Computed values

crystal; symmetry; system; functional; theoretical smallest direct gap [eV]; observed
ScInN2; Pm; -; SCAN; 2.045; -
ordered Si2.5Ge0.5N4; Pm; +3% uniaxial deformation along [100]; HSE06@PBE; 5.537; -
columbite-type SnO2; -; -; RPBE; 1.499; SnO2 (Pbcn): band gap = 3.74 eV (film, optical transmission)
InGa2Al3N6; Cm; (010) biaxial strain, ε_∥ = +2.4%, ε_⊥ = 0; HSE06@PBE; 2.728; -
ordered PbHgSe0.5Te1.5; Cm; +1.2% uniaxial deformation along [010]; HSE06@PBE; 1.148; -
PbZnS2; P3m1; -; r²SCAN; 1.871; -
perovskite-type RbNbO3; Amm2; -; r²SCAN; 3.338; -
ordered SnS0.5Se0.5; Amm2; 1 GPa; PBE0@PBE; 1.287; -